{"compound": "Ni₂BaAs₂", "space_group": "I4/mmm, No. 139", "system": "at 20 GPa", "method": "TPSS", "volume [Å^3/atom]": 16.0}
{"compound": "vacancy-ordered double perovskite rubidium hexachlorostannate", "system": "-1.5% uniaxial strain along [110]", "method": "MACE-MPA-0 (machine-learned potential)", "volume [Å^3/atom]": 31.3, "observed": "unstrained Rb2SnCl6 (Fm-3m): volume 28.94 Å³/atom (diffraction)"}
{"compound": "Nb3Ru3SnGeSi2", "space_group": "Pm", "method": "DFT (r2SCAN)", "volume [Å^3/atom]": 17.1}
{"compound": "C14 Laves phase TiFe2", "space_group": "P63/mmc", "method": "DFT (LDA)", "remark": "doubtful", "volume [Å^3/atom]": 11.5, "observed": "volume 13.00 Å³/atom (diffraction)"}
{"compound": "ordered MnZr₀.₅Ti₀.₅O₃", "space_group": "R3, No. 146", "method": "DFT-PBEsol", "remark": "not the ground state", "volume [Å^3/atom]": 11.3}
{"compound": "SnSSe", "space_group": "P-3m1, No. 164", "system": "at 2 GPa", "method": "rev-vdW-DF2", "volume [Å^3/atom]": 23.2}
{"compound": "Al₂Ni₂MgO₇", "space_group": "C2/c, No. 15", "method": "PBE+U", "volume [Å^3/atom]": 12.1}
{"compound": "Br2Cl3F3", "space_group": "Cm", "system": "+2.25% biaxial strain in the (001) plane", "method": "PET-MAD-S 1.6+D3(BJ) (machine-learned potential)", "volume [Å^3/atom]": 23.2}
{"compound": "Au₂Sc", "space_group": "P6/mmm, No. 191", "system": "at 3 GPa", "method": "SevenNet-0 (machine-learned potential)", "volume [Å^3/atom]": 18.9}
{"compound": "fluorite-type ScH2", "space_group": "Fm-3m", "method": "PET-OMat-S (machine-learned potential)", "volume [Å^3/atom]": 9.1, "observed": "volume 9.12 Å³/atom (diffraction)"}
{"compound": "ordered PbZr₀.₅Ti₀.₅O₃", "space_group": "Pmm2, No. 25", "method": "DFT-PBE", "volume [Å^3/atom]": 14.3}
{"compound": "CuAu-ordered Ga2AsP", "space_group": "P-4m2", "method": "DFT (r2SCAN)", "volume [Å^3/atom]": 21.5}
{"compound": "ordered RuGe₀.₂₅Si₀.₇₅", "space_group": "R3, No. 146", "system": "-1.5% biaxial strain in the (0001) plane", "method": "DFT (r2SCAN)", "volume [Å^3/atom]": 13.1}
{"compound": "Lu₂YLaO₆", "space_group": "Pm, No. 6", "method": "DFT-PBEsol", "volume [Å^3/atom]": 13.6}
{"compound": "Li2MnO2", "space_group": "P-3m1", "system": "+0.5% uniaxial strain along [0001]", "method": "DFT-PBEsol", "volume [Å^3/atom]": 9.1, "observed": "unstrained Li2MnO2 (P-3m1): volume 9.38 Å³/atom (diffraction)"}
{"compound": "CdS", "space_group": "P3m1", "method": "PET-OMat-S (machine-learned potential)", "volume [Å^3/atom]": 26.2, "observed": "CdS (F-43m): volume 24.81 Å³/atom (diffraction)"}
{"compound": "Cr₃Dy₄Si₆", "space_group": "R-3m, No. 166", "method": "DFT-PBE", "volume [Å^3/atom]": 22.1}
{"compound": "InAg", "space_group": "C2/m, No. 12", "method": "DFT (r2SCAN)", "volume [Å^3/atom]": 20.9}
{"compound": "HfTiVN3", "space_group": "C2/c", "method": "PET-OMat-S (machine-learned potential)", "volume [Å^3/atom]": 10.2}
{"compound": "Nb₃Se₄", "space_group": "P6₃/m, No. 176", "method": "DFT (r2SCAN)", "volume [Å^3/atom]": 22.0, "observed": "volume 21.48 Å³/atom (diffraction)"}
{"compound": "Ge₂N₂O", "space_group": "Cmc2₁, No. 36", "system": "-2.4% biaxial strain in the (100) plane", "method": "MACE-MPA-0 (machine-learned potential)", "volume [Å^3/atom]": 13.7, "observed": "unstrained Ge2N2O (Cmc21): volume 13.68 Å³/atom (diffraction)"}
{"compound": "BaTiO3", "space_group": "Pm", "system": "+0.5% biaxial strain in the (001) plane", "method": "DFT-PBEsol", "volume [Å^3/atom]": 12.9, "observed": "unstrained BaTiO3 (R3m): volume 12.83 Å³/atom (diffraction)"}
{"compound": "ordered Sn₀.₁₂₅Si₀.₈₇₅C", "space_group": "R3m, No. 160", "method": "DFT-PBE", "volume [Å^3/atom]": 11.2}
{"compound": "alpha-chromia", "system": "at 2.5 GPa", "method": "PET-OMat-S (machine-learned potential)", "volume [Å^3/atom]": 10.2, "observed": "Cr2O3 (R-3c) at ambient pressure: volume 9.65 Å³/atom (diffraction)"}